Task: estimate the r2SCAN result for Pt7Ga3 [C2/m, No. 12].
Answer: plasma frequency 3.08 eV, rms Fermi velocity 3.99 ×10⁵ m/s, resistivity times mean free path 23.1 ×10⁻¹⁶ Ω m², lowest plasma frequency 2.51 eV, highest plasma frequency 3.79 eV and resistivity times mean free path along best axis 16.7 ×10⁻¹⁶ Ω m²

Q: What does r²SCAN+rVV10 give for CaPb4Te5 [I4/mmm, No. 139]?
A: The computed least direct gap with spin-orbit coupling is 0.35 eV.

Task: estimate the r2SCAN result for Sc6Si2C [Fm-3m, No. 225].
Answer: site moments (Sc) 0.13 μB and site moments (C) -0.06 μB

Task: estimate the HSE06 result for C6H2CdN2O4 [P21/c, No. 14].
Answer: computed band gap 3.62 eV

Task: estimate the r2SCAN result for Ni14AlSb [P4/mmm, No. 123].
Answer: quadrupole coupling size (Sb) 30.6 MHz and highest NQR line (Sb) 9.19 MHz

Task: estimate the r²SCAN shifted to the HSE06 gap result for CuBe2GaSe4 [I-42m, No. 121].
Answer: refractive index at 589 nm (across c) 2.70 and refractive index at 589 nm (along c) 2.71

Task: estimate the r²SCAN+rVV10 result for RbPoS3 [P-1, No. 2].
Answer: hole mass (at 8° from the normal to the ac plane) 2.6 m_e, hole mass (at 19° from the normal to the ab plane) 8.5 m_e and hole mass (at 5° from a) 15 m_e

Task: estimate the r2SCAN result for KNa2 [P63/mmc].
Answer: volume 49.4 Å³ per atom
When it is measured, the volume is 49.76 Å³/atom (diffraction).